Simulation summary

| Compound | Symmetry | System | Theory | Remark | Result | experiment |
|---|---|---|---|---|---|---|
| B2Ir3La | P6/mmm | - | HSE | doubtful: it relaxed to a cell whose proportions differ from the given one's by over 8%; without LO-TO splitting | ω_max(Γ) 666 cm-1 | - |
| Ga3InO6 | Cm | - | HSE | - | highest zone-center phonon frequency of the computed cell 750.5 cm-1 | - |
| lead diselenide | I4/mcm | external pressure of 1.5 GPa | SOGGA | without LO-TO splitting | ω_max(Γ) 266 cm-1 | - |
| zincblende gallium arsenide | F-43m | uniaxial strain ∥ [111]: +3.6% | PET-OMat-S+D3(BJ) (machine-learned potential) | without LO-TO splitting | ω_max(Γ) 259 cm-1 | unstrained GaAs (F-43m): highest zone-centre phonon = 269.1 cm⁻¹ (polycrystal, 295 K, micro-Raman) |
| SnZrGe2O7 | C2 | - | r²SCAN | - | hole effective mass (harmonic mean over directions) 1.978 m0 | - |
| Br6HfNa2 | C2/m | - | HSE | doubtful | conduction-band effective mass 1.55 m0 | - |
| CdMgTe4Zn2 | P-42m | - | LDA | - | average volume per atom 30.2 Å³/atom | - |
| lanthanum ditelluride | Pmmn | - | mBEEF | - | average volume per atom 31.9 Å³/atom | LaTe2 (P4/nmm): volume = 31.74 Å³/atom (diffraction) |
| RbK3Zn2As2H2 | Pm | -2.4% uniaxial strain along [001] | GGA-PBEsol | - | frequency of the lowest Γ-point optical mode (negative values denote imaginary frequencies) 47.71 cm-1; average electronic part of the relative permittivity 6.032; direction-averaged n(0) 2.456 | - |
| GeTi2Zn | I4/mmm | - | MACE-MPA-0 (machine-learned potential) | - | Voigt–Reuss–Hill shear modulus 64.82 GPa; Hill-averaged Young's modulus 167.1 GPa; elastic constant C11 172.9 GPa; elastic constant C12 98.39 GPa; elastic constant C13 109.9 GPa; elastic constant C33 216.0 GPa | - |
| ZnSe | Cm | - | DSH | - | computed electronic band gap 2.99 eV | ZnSe (F-43m): band gap = 2.7 eV (bulk) |
| hafnium disulfide | R-3m | external pressure of 1 GPa | HSE06+D3 | - | unit-cell edge length a 3.603 Å; length of lattice vector c 17.84 Å; calculated density 6.027 g/cm³; mean nearest-neighbour distance 2.526 Å; smallest first-neighbour distance of hafnium 2.526 Å; distance from hafnium to the furthest atom in its first coordination sphere 2.526 Å | HfS2 (P-3m1) at ambient pressure: density = 6.03 g/cm³ |
| Ag5Au | Pmmm | - | GGA-PBEsol | - | average volume per atom 16.7 Å³/atom | - |
| Al3AsInSb3 | R3m | - | HSE | doubtful: it includes the strain energy of another functional's geometry | ΔE_f -0.30 eV atom⁻¹ | - |
| germanium selenide | I4/m | - | HSE | - | computed minimum direct band gap 1.727 eV | GeSe (Pnma): smallest direct gap = 1.15 eV (single crystal, room-temperature absorption) |
| AlAsGa2P2 | P-3m1 | - | LDA | - | density of states within about 0.2 eV of the Fermi energy 0.432 states/eV per atom | - |
| Mo2In3Sb | Fmm2 | - | PBEsol+DMFT | - | largest lasting magnetic moment of any d shell in the paramagnetic regime 0.163 μB; maximum equal-time d-shell moment 1.778 μB; quasiparticle mass enhancement 1.152 | - |
| GaNiZn | P4_2/mmc | - | PBEsol+DMFT | - | computed electronic band gap 0.00 eV | - |
| AlGa3N4 | R3m | uniaxial strain ∥ [11-20]: +0.8% | PET-OMat-S (machine-learned potential) | - | frequency of the lowest Γ-point optical mode (negative values denote imaginary frequencies) 104.7 cm-1 | - |
| GeMg2Se6Ti | R3 | - | PET-OMAD-S (machine-learned potential) | - | elastic constant C44 19.60 GPa; isotropic Poisson ratio (VRH) 0.345; longitudinal sound velocity v_l (polycrystalline) 4.292 km s⁻¹; speed of sound (shear waves, polycrystal) 2.089 km s⁻¹; Debye temperature derived from elastic moduli 249.2 K | - |
| HfO8Sn3 | P-4m2 | -1.5% uniaxial deformation along [001], cell otherwise fixed | rMS-RPBEl | - | E(ε) − E(0) 2.673 meV/atom; uniaxial stress (tension positive) -3.177 GPa | - |
| gallium niobate | F-43m | - | GGA-PBEsol | - | Voigt–Reuss–Hill shear modulus 17.14 GPa; Hill-averaged Young's modulus 48.40 GPa; elastic constant C11 105.4 GPa; elastic constant C12 84.15 GPa; elastic constant C44 23.60 GPa | - |
| MgPbSnTe3 | Imm2 | - | AM05 | - | average volume per atom 31.0 Å³/atom | - |
| Cu3S3SeV | R3m | uniaxial strain ∥ [11-20]: +1.5% | vdW-DF3-opt2 | - | average volume per atom 19.6 Å³/atom | - |